DFT results

Q: What does RPBE give for Ge3C [P3m1] (-1.2% biaxial strain in the (10-10) plane)?
A: The computed band gap is 0.00 eV.

Task: estimate the DFT (PBEsol) result for vanadium nitride [Fm3̄m, No. 225] (lattice fixed to that of NbN).
Answer: magnetic moment 0.34 μB/atom

Task: estimate the DFT (PBEsol) result for ordered PbS₀.₇₅Te₀.₂₅ [Cm, No. 8].
Answer: volume 33.4 Å³/atom

Q: What does PET-MAD-S 1.6 (machine-learned potential) give for ordered Sn₀.₅Ge₀.₅C₇ [Imm2, No. 44]?
A: The lowest optical phonon at the zone centre (negative if imaginary) is 196.2 cm⁻¹.

Task: estimate the PBE+D3(BJ) result for Pb₃Hg₃Se₂Te₄ [P3m1, No. 156] (remark: doubtful: the gap is so narrow that the bands may be inverted).
Answer: hole mass (harmonic mean over directions) 0.113 m_e

Task: estimate the DFT (PBE) result for ferroelectric LiTaO3 [R3c] (+1% uniaxial strain along [11-20]) (remark: doubtful).
Answer: electron effective mass 0.97 m_e

Task: estimate the PET-OMat-S (machine-learned potential) result for Ir₂FeSn [Fm3̄m, No. 225].
Answer: formation energy 0.06 eV/atom

Task: estimate the DFT (PBEsol) result for FePdNi₂ [R3m, No. 160].
Answer: magnetic moment 1.05 μB/atom

Q: What does AM05 give for beta-tridymite silica (-2.4% (0001) biaxial strain)?
A: The hole mass (harmonic mean over directions) is 1.351 m_e.

Q: What does DFT (PBEsol) give for ordered HfSnSe₀.₅S₃.₅ [P1, No. 1] (+0.5% (001) biaxial strain) (remark: doubtful: the gap is so narrow that the bands may be inverted)?
A: The hole mass (harmonic mean over directions) is 0.484 m_e.

Q: What does PBE+D3(BJ) give for ordered BiSbS₀.₅Te₂.₅ [C2/m, No. 12]?
A: The lattice constant a is 20.06 Å, the lattice constant b is 4.263 Å, the lattice constant c is 7.368 Å, the density is 7.065 g/cm³, the mean distance to the nearest neighbour is 3.011 Å and the β of the conventional cell is 96.66 °.

Q: What does WC give for NiZnTi₂O₆ [R3, No. 146]?
A: The magnetic moment is 0.20 μB/atom.

Task: estimate the DFT-LDA result for HfTa₂Nb₂N₅ [Amm2, No. 38] (remark: doubtful: it includes the strain energy of another functional's geometry).
Answer: energy relative to the I4mm order with 40% unlike pairs 7.639 meV/atom

Q: What does DFT (PBE) give for InGaO₃ [R3c, No. 161] (remark: without LO-TO splitting)?
A: The highest zone-center phonon is 604 cm-1.

Q: What does DFT (r2SCAN) give for CaMnS₃ [P6₃mc, No. 186] (lattice fixed to that of SrMnS₃)?
A: The largest spin moment on one atom is 3.057 μB.

Task: estimate the LDA+U result for CuBiBr₂I₂ [P2/m, No. 10] (under an applied pressure of 1.5 GPa) (remark: doubtful).
Answer: electron effective mass 0.39 m_e

Q: What does DFT (r2SCAN) give for W2Ag [Cmmm]?
A: The density is 16.35 g/cm³, the mean distance to the nearest neighbour is 2.689 Å, the lattice constant a is 4.195 Å, the lattice constant b is 10.70 Å, the lattice constant c is 4.304 Å and the mean distance from the W site to its first shell of neighbours is 2.867 Å.

Task: estimate the DFT (r2SCAN) result for spinel CdY₂Se₄ ([110], [001] shear strain component = +2.25%).
Answer: hole mass (harmonic mean over directions) 0.428 m_e, energy relative to the unstrained cell 1.175 meV/atom and shear stress 0.577 GPa

Task: estimate the DFT (PBEsol) result for CoPdSi₂ [P2₁, No. 4] (uniaxially strained by +2.4% along [100]).
Answer: density of states within about 0.2 eV of the Fermi level 0.423 states/eV per atom, energy relative to the unstrained cell 2.905 meV/atom and uniaxial stress, positive in tension 2.950 GPa

Task: estimate the HSE06@PBE result for HfGe₂SiO₈ [Immm, No. 71].
Answer: computed smallest direct gap 3.770 eV

Q: What does RPBE give for SiSn [F-43m] (remark: doubtful: the gap is so narrow that the bands may be inverted)?
A: The electron effective mass is 0.02 m_e.

Task: estimate the DFT-LDA result for Ge₂VSbTe₅ [P3m1, No. 156].
Answer: magnetic moment 0.23 μB/atom

Q: What does DFT (PBE) give for TaVN₂ [P6̄, No. 174] (uniaxially strained by +0.75% along [11̄00])?
A: The lattice constant a is 5.110 Å, the lattice constant c is 5.637 Å, the density is 10.21 g/cm³, the mean distance to the nearest neighbour is 2.019 Å, the shortest distance from V to its first shell of neighbours is 1.929 Å and the longest distance from V to its first shell of neighbours is 2.097 Å.

Task: estimate the DFT (r2SCAN) result for ordered Ga₀.₅In₀.₅As₀.₅Sb₀.₅ [P3m1, No. 156].
Answer: formation energy -0.29 eV/atom

Q: What does DFT (PBEsol) give for Pb₂Mg₃As₂O₂ [I4/mmm, No. 139]?
A: The formation energy is -0.98 eV/atom.

In the lab, Ni (Fm-3m) shows a volume of 10.94 Å³/atom (293 K, diffraction).
Q: What does DFT (PBE) give for hexagonal close-packed nickel (nonmagnetic calculation)?
A: The volume is 10.8 Å³/atom.

Q: What does DFT-LDA give for Sn₄Si₄C₅Ge₃ [P3m1, No. 156] (-1.2% (0001) biaxial strain)?
A: The density of states within about 0.4 eV of the Fermi level is 0.152 states/eV per atom.

Task: estimate the vdW-DF-cx result for WSSe [Cm].
Answer: volume 19.1 Å³/atom

Task: estimate the SevenNet-0 (machine-learned potential) result for ScInN2 [R-3m] (-0.75% uniaxial strain along [0001]).
Answer: volume 12.1 Å³/atom

Task: estimate the PBE+D3(BJ) result for Al2NP [R3m] (+2% biaxial strain in the (0001) plane).
Answer: lattice constant a 3.513 Å, lattice constant c 17.21 Å, density 2.680 g/cm³, mean distance to the nearest neighbour 2.037 Å, shortest distance from Al to its first shell of neighbours 1.899 Å and longest distance from Al to its first shell of neighbours 2.089 Å

Task: estimate the HSE06@PBE result for KGaGeO₄ [P6₃, No. 173] (lattice fixed to that of KGaSiO₄).
Answer: computed smallest direct gap 5.323 eV

Task: estimate the MACE-MPA-0 (machine-learned potential) result for Ba₂OsAlS₆ [Fm3̄m, No. 225].
Answer: lowest optical phonon at the zone centre (negative if imaginary) -133.4 cm⁻¹